Computed values

1. CsAgO (I4/mmm), cell parameters taken from CsAuO: DFT-PBEsol elastic constant C33 46.75 GPa, elastic constant C44 5.31 GPa, Poisson's ratio (Hill average) 0.337, longitudinal speed of sound in a polycrystal 2.608 km/s, transverse speed of sound in a polycrystal 1.294 km/s, elastic Debye temperature 145.8 K
2. SnO (Pmn21), under biaxial strain of -1% in the (100) plane: r2SCAN+rVV10 mean electron mass 0.33 m_e
3. CoPd (P4/nmm): MACE-MPA-0 (machine-learned potential) energy of formation -0.01 eV/atom
4. Ba3Cr2O8 (R-3m), +0.75% biaxial strain in the (10-10) plane: DFT-r2SCAN lattice constant a 5.723 Å, lattice constant c 21.54 Å, density 5.213 g/cm³, mean distance to the nearest neighbour 1.923 Å, shortest distance from Ba to its first shell of neighbours 2.638 Å, longest distance from Ba to its first shell of neighbours 2.945 Å; vs experiment: unstrained Ba3Cr2O8 (R-3m): a = 5.741, c = 21.389 Å (298 K, powder X-ray diffraction); unstrained Ba3Cr2O8 (hexagonal, R-3m): density = 5.25 g/cm³ (298 K)
5. V3Mo2Cr4 (P-3m1), at 20 GPa: BEEF-vdW density of states within about 0.2 eV of the Fermi level 0.565 states/eV per atom
6. Mn3Cu11 (C2/m): DFT-PBEsol volume 11.8 Å³/atom
7. Ba2Bi2O7 (C2/m), under biaxial strain of -1.2% in the (010) plane: DFT-PBEsol (remark: doubtful) hole mass (harmonic mean over directions) 2.022 m_e
8. WMoRu2 (P4/mmm): rMS-RPBEl energy of formation 0.06 eV/atom
9. MoCr4In (F-43m): DFT-HSE06 bulk modulus 243 GPa
10. ScInAl2N4 (Cmmm), under an applied pressure of 1.5 GPa: DFT-HSE06 computed band gap 3.13 eV
11. C3H5AuClN (P21/m): rVV10 (remark: doubtful) mean electron mass 2.54 m_e
12. Sr2FeAsO6 (I4/m), spins alternating (101) planes: DFT-r2SCAN largest spin moment on one atom 4.039 μB, median energy of the optical transitions 7.138 eV